Computed values

We ran DFT (PBEsol) on Nb3GaAl8 (Immm) and found that its resistivity times mean free path is 70.1 10⁻¹⁶ Ω m², its resistivity times mean free path, along the best axis is 65.1 10⁻¹⁶ Ω m², its resistivity times mean free path, along the worst axis is 74.2 10⁻¹⁶ Ω m² and its spin polarisation of the current, negative for the minority spin is 0.00 %.

When AgMg2AlS4 (I-4) is calculated with DFT (r2SCAN), the bulk modulus is 65 GPa.

We ran DFT (r2SCAN) on ZrOsB (P-62m) and found that its density is 12.07 g/cm³, its cohesive energy is 7.36 eV/atom and its states at Fermi level is 0.248 per eV per atom.

When Ga3Al2O6(AsO4) (Pmn21) is calculated with r2SCAN+rVV10, the density is 4.24 g/cm³, the energy above competing phases is 58 meV/atom and the cohesive energy is 5.32 eV/atom.

Measurements on CaCr2O4 (Pmmn) find a volume of 11.79 Å³/atom (diffraction). We ran hybrid DFT (HSE06) on CaCr2O4 (Cmcm) and found that its volume is 10.2 Å³/atom.

We ran DFT (r2SCAN) on NaAlGeO4(301) surface (I-4) (remark: may be polar) and found that its surface energy is 1.28 J/m2.

We ran DFT (r2SCAN) on spinel cadmium aluminum oxide(311) surface and found that its surface energy is 1.37 J/m2.

We ran DFT (r2SCAN) on CaCu2 (Imma) and found that its formation energy is -0.09 eV/atom.